aluminate sodalite Ca₄Al₆WO₁₆ (I4̄3m, No. 217); r2SCAN0; volume 15.0 Å³/atom; vs experimental value: volume 14.85 Å³/atom (diffraction)
UAl3 (Pm-3m); vdW-DF2; volume 21.0 Å³/atom; vs experimental value: volume 19.23 Å³/atom (diffraction)
gillespite (BaFeSi₄O₁₀); PBE0; computed least direct gap 5.15 eV
jeppeite (K₂Ti₆O₁₃); RPBE; energy of formation -2.77 eV/atom